Simulation summary

In4NP2As (Cm), (010) surface, 6.0 Å film by PBEsol → computed energy gap 0.7 eV
tetragonal WCrB2 (110) surface (I41md), 4.3 Å thick by HSE06 → computed energy gap 0.0 eV
tetragonal TiV2 (110) surface (I4/mmm), 6.4 Å thick by HSE06 → computed energy gap 0.0 eV
monoclinic Sr6TeS4Se (C2/m) by HSE06 → computed energy gap 3.0 eV
orthorhombic Ba2MgBi2 (110) surface (Cmc21), 4.8 Å thick by HSE06 → computed energy gap 1.3 eV
tetragonal Ba2ScO4 (I4/mmm) by r²SCAN+rVV10 → computed energy gap 0.0 eV
orthorhombic Ge5Si3C2 (100) surface (Imm2), 3.6 Å thick by HSE06 → computed energy gap 0.0 eV
Cd4AsSe2I (I-42m), (100) surface, 15.6 Å film by HISS → computed energy gap 1.9 eV
tetragonal Mg2Zn3Se5 (I-4m2) by HSE06 → computed energy gap 2.7 eV
tetragonal Ta3Ni4 (100) surface (I4/mmm), 4.7 Å thick by HSE06 → computed energy gap 0.0 eV
trigonal HfPd3Al2 (10-10) surface (P-3m1), 11.5 Å thick by HSE06 → computed energy gap 0.0 eV
AgSnBi (R-3m), (11-20) surface, 6.7 Å film by HSE06 → computed energy gap 0.0 eV
tetragonal Mn4Fe2PtNi3 (110) surface (P4mm), 4.0 Å thick by HISS → computed energy gap 0.0 eV
orthorhombic Pb2SeTe (010) surface (Pmn21), 12.6 Å thick by PBEsol → computed energy gap 0.5 eV [measured: bulk PbSe0.5Te0.5 (alloy, Fm-3m): band gap 0.3 eV (300 K, optical gap)]
trigonal BaGaGeH (11-20) surface (P3m1), 10.8 Å thick by HSE06 → computed energy gap 0.9 eV
ScPt2In, (110) thin film, thickness ≈ 9 Å, Mg substituted for the outermost In by PBEsol → computed energy gap 0.0 eV
MgLaNO (Pca21), (100) surface, 11.4 Å film by HSE06 → computed energy gap 2.5 eV
SnGe (Pmma), (001) surface, 6.2 Å film, hydrogen-capped by HSE06 → computed energy gap 1.4 eV
RhPdAs (P4/nmm), (100) surface, 7.7 Å film by HISS → computed energy gap 0.0 eV
tetragonal W2IrPt (110) surface (P4/mmm), 3.9 Å thick by HSE12s → computed energy gap 0.0 eV
InAl3N2As2 (P3m1), (11-20) surface, 7.3 Å film by HSE12s → computed energy gap 1.2 eV
rutile molybdenum dioxide (101) surface, 10.4 Å thick by HSE06 → computed energy gap 0.0 eV
Ti2Ta4Nb (P-1), (010) surface, 12.2 Å film by HSE06 → computed energy gap 0.0 eV
triclinic CuAsO2 (P-1), free-standing 2D crystal, 3-layer by sX-LDA → computed energy gap 2.7 eV